Computed values

LDA run on WC-type hafnium monosulfide (remark: without LO-TO splitting) finished: highest optical phonon frequency at Γ = 330 cm^-1
PET-OMat-S (machine-learned potential) run on MoReCo2P2 (Pmn21) (remark: without LO-TO splitting) finished: highest optical phonon frequency at Γ = 435 cm^-1
CHGNet 0.3.0 (machine-learned potential) run on InGaP2 (R3m), at the lattice parameters of InGaAs2 (remark: without LO-TO splitting) finished: highest optical phonon frequency at Γ = 203 cm^-1 [measured: unstrained InGaP2 (alloy, F-43m): highest zone-centre phonon 372 cm⁻¹ (infrared transmission)]
GFN1-xTB (tight binding) run on SnGeSi4 (P3m1), uniaxial strain ε = +0.75% along [1-100] (remark: without LO-TO splitting) finished: highest optical phonon frequency at Γ = 423 cm^-1
PBEsol run on InGa2AlP4 (Amm2), biaxial ε_∥ = -3%, (100) plane (remark: without LO-TO splitting) finished: highest optical phonon frequency at Γ = 439 cm^-1
PET-MAD-S 1.6+D3(BJ) (machine-learned potential) run on HfSSe (P3m1), +1.5% shear deformation between [1-100] and [11-20] (remark: without LO-TO splitting) finished: highest optical phonon frequency at Γ = 302 cm^-1
PBE run on CaCu2O2 (I41/amd), at the lattice parameters of SrCu2O2 (remark: without LO-TO splitting) finished: highest optical phonon frequency at Γ = 522 cm^-1
PBEsol run on BaSrFeH6 (F-43m) (remark: without LO-TO splitting) finished: highest optical phonon frequency at Γ = 1640 cm^-1
MACE-MPA-0 (machine-learned potential) run on Sc2LuAlO6 (R3) (remark: without LO-TO splitting) finished: highest optical phonon frequency at Γ = 641 cm^-1
LDA run on Pb2CdS2Se (P3m1) (remark: without LO-TO splitting) finished: highest optical phonon frequency at Γ = 236 cm^-1
PET-OMat-S (machine-learned potential) run on NbSiC2 (R3m) (remark: without LO-TO splitting) finished: highest optical phonon frequency at Γ = 702 cm^-1
PET-MAD-S 1.6 (machine-learned potential) run on HfMoN2 (P-6m2), biaxial ε_∥ = +1%, (0001) plane (remark: without LO-TO splitting) finished: highest optical phonon frequency at Γ = 639 cm^-1
PET-OMat-S+D3(BJ) (machine-learned potential) run on ScSb3Se3Te3 (R3m) (remark: without LO-TO splitting) finished: highest optical phonon frequency at Γ = 255 cm^-1
PBEsol run on Na3Y3Se5S (Cm) (remark: without LO-TO splitting) finished: highest optical phonon frequency at Γ = 241 cm^-1
PBE run on B1 hafnium carbide, biaxial ε_∥ = -2%, (001) plane (remark: without LO-TO splitting) finished: highest optical phonon frequency at Γ = 486 cm^-1
PBE run on RhCuAl2 (P4/mmm) (remark: without LO-TO splitting) finished: highest optical phonon frequency at Γ = 352 cm^-1
PBEsol run on MgZnSi2O6 (R3) (remark: without LO-TO splitting) finished: highest optical phonon frequency at Γ = 770 cm^-1
PBEsol run on InAlPAs (R3m), biaxial ε_∥ = -1.5%, (0001) plane (remark: without LO-TO splitting) finished: highest optical phonon frequency at Γ = 394 cm^-1
PET-OMat-S (machine-learned potential) run on MnFe2Ni3 (C2/m) (remark: without LO-TO splitting) finished: highest optical phonon frequency at Γ = 275 cm^-1
rigid-ion Morse (force field) run on fluorite-type tin dioxide, at the lattice parameters of ZrO2 (remark: without LO-TO splitting) finished: highest optical phonon frequency at Γ = 649 cm^-1 [measured: unstrained SnO2 (rutile, P42/mnm): highest zone-centre phonon 782 cm⁻¹ (single crystal, B2g)]
PBEsol run on MgZnO2 (R-3m), biaxial ε_∥ = -1.2%, (0001) plane (remark: without LO-TO splitting) finished: highest optical phonon frequency at Γ = 546 cm^-1
PBEsol run on normal spinel magnesium orthostannate (Fd-3m), at 2.5 gigapascals (remark: without LO-TO splitting) finished: highest optical phonon frequency at Γ = 714 cm^-1
EAM (force field) run on Fe2PtPd2Ni3 (Pmm2) (remark: without LO-TO splitting) finished: highest optical phonon frequency at Γ = 264 cm^-1
PET-MAD-S 1.6 (machine-learned potential) run on MgZn2S2Se (Imm2) (remark: without LO-TO splitting) finished: highest optical phonon frequency at Γ = 370 cm^-1